First-principles data

| Compound | Symmetry | Case | Functional | Remark | Result | lab value |
|---|---|---|---|---|---|---|
| NbMoSe5 | P21/m | - | rev-vdW-DF2 | - | E$_f$ -0.63 eV atom⁻¹ | - |
| SrZnBiF | P4/nmm | +1.5% biaxial strain in the (001) plane | SevenNet-l3i5 (machine-learned potential) | - | strain energy per atom 2.195 meV/atom; mean in-plane stress (negative in compression) 0.947 GPa | - |
| Au$_2$CuIn | I$\bar{4}$m2 | - | PET-OMAD-S (machine-learned potential) | - | E$_f$ -0.10 eV atom⁻¹ | - |
| AgHg2GaTe4 | I-42m | -0.75% biaxial strain in the (001) plane | DFT-HSE06 | - | theoretical E$_{gap}$ 0.57 eV | - |
| WAs | I41md | on the lattice of TaAs | DFT-HSE06 | - | theoretical E$_{gap}$ 0.00 eV | - |
| monoclinic ordered GeS0.25Se0.25Te0.5 | #12 | - | PET-OMat-S (machine-learned potential) | - | E$_f$ -0.12 eV atom⁻¹ | - |
| BaCF | C2/m | - | DFT-PBEsol | - | E$_f$ -1.85 eV atom⁻¹ | - |
| BaSbTe$_2$F | P2$_1$/c | at the lattice parameters of BaSbSe$_2$F | r2SCAN+D3(BJ) | - | avg. NN distance r$_{NN}$ 2.721 Å; average distance from the Te site to its first coordination shell 2.930 Å | - |
| Y$_3$RhAgPdGa$_3$ | P$\bar{6}$ | uniaxial strain ε = +0.75% along [11$\bar{2}$0] | r2SCAN+D3(BJ) | - | electronic DOS in a window of about ±0.2 eV centered on the Fermi energy 0.739 states/eV per atom; strain energy per atom 0.257 meV/atom; σ (uniaxial, tension positive) 0.520 GPa | - |
| Au3Cu | Pm-3m | +2% biaxial strain in the (110) plane, other dimensions held | DFT-PBEsol | - | strain energy per atom 12.56 meV/atom; mean in-plane stress (negative in compression) 6.297 GPa | - |
| orthorhombic Zr2TaMoGe2 (zirconium tantalum molybdenum germanide) | Pmc21 | - | PET-OMat-S (machine-learned potential) | - | E$_f$ -0.64 eV atom⁻¹ | - |
| SnCu$_3$O$_4$ | Pc | - | SevenNet-0 (machine-learned potential) | doubtful: it relaxed to a cell whose proportions differ from the given one's by over 8% | V/N 12.8 Å^3/atom | - |
| MnFePtNi$_5$ | Amm2 | under uniaxial strain of +3% in the [100] direction, other dimensions fixed | DFT-r2SCAN | - | magnetization M 1.36 Bohr magnetons per atom | - |
| Y$_2$CuO$_4$ | I4/mmm | - | DFT-PBEsol | - | electronic DOS in a window of about ±0.2 eV centered on the Fermi energy 0.097 states/eV per atom | - |
| InAl$_5$As$_3$Sb$_3$ | P3m1 | - | DFT-r2SCAN | - | transverse sound velocity v$_t$ of the polycrystalline aggregate 2.853 km s⁻¹; Debye temperature (elastic) 314.5 K | - |
| WMoCr$_2$C$_2$ | Pm | - | rMS-RPBEl | - | V/N 11.1 Å^3/atom | - |
| HfSnSe$_2$Te$_2$ | C2/m | - | rev-vdW-DF2 | - | V/N 28.7 Å^3/atom | - |
| Ba3CaSi2O9 | P-3m1 | - | DFT-PBEsol | - | electronic DOS in a window of about ±0.4 eV centered on the Fermi energy 0.629 states/eV per atom | - |
| Sc$_2$O$_3$ (scandium sesquioxide) | R$\bar{3}$ | - | rigid-ion Morse (force field) | - | V/N 12.4 Å^3/atom | Sc2O3 (Ia-3): volume = 11.89 Å³/atom (296 K, diffraction) |
| MnRu | Pm$\bar{3}$m | at the lattice parameters of MnFe | PET-OMat-S (machine-learned potential) | without LO-TO splitting | top zone-centre optical mode 303 cm-1 | - |
| AmO2 | P42/mnm | - | DFT-r2SCAN | - | E$_f$ -3.11 eV atom⁻¹ | AmO2 (Fm-3m): formation enthalpy = -932.3 kJ/mol (298 K, solution calorimetry) |
| MgBi2O6 | P-31m | - | HSE12 | - | theoretical E$_{gap}$ 2.52 eV | MgBi2O6 (phase not stated): band gap = 1.8 eV (approximate, n-type conductor) |
| Pb$_7$S$_2$Se$_2$Te$_3$ | R$\bar{3}$m | - | DFT-r2SCAN | doubtful | electron effective mass m* 0.16 m_0 | - |
| C$_{16}$H$_{11}$ITe | P1 | - | r2SCAN+D4 | - | electron effective mass m* 1.66 m_0 | - |
| GeSe2 | I-42d | +2.4% biaxial strain in the (001) plane | TASK | - | electron effective mass m* 0.88 m_0 | - |
| MoCr$_3$Al$_2$C$_2$ | P3m1 | - | DFT-r2SCAN | - | bulk modulus B 205 GPa | - |
| PbGe$_4$O$_9$ (lead tetragermanate) | C2 | - | WC | - | theoretical smallest direct gap 3.531 eV | - |
| Ga$_2$AlB$_2$P$_5$ | R3m | uniaxial strain ε = -1% along [0001] | DFT-r2SCAN | - | hole eff. mass (directional harmonic avg.) 0.312 m_0; strain energy per atom 1.324 meV/atom; σ (uniaxial, tension positive) -2.486 GPa | - |
| ordered LaP$_{0.5}$As$_{0.5}$ | P4/mmm | - | DFT-HSE06 | - | V/N 28.5 Å^3/atom | - |
| MgMn$_2$B$_2$ | I4/mmm | - | MACE-MPA-0 (machine-learned potential) | - | bulk modulus B 139 GPa | - |
| LiPtPd$_2$ | P4/mmm | at the lattice parameters of MgPtPd$_2$ | MS-PBEl | - | theoretical E$_{gap}$ 0.00 eV | - |
| FrCsNaSb | P$\bar{3}$m1 | - | DFT-PBEsol | - | V/N 45.0 Å^3/atom | - |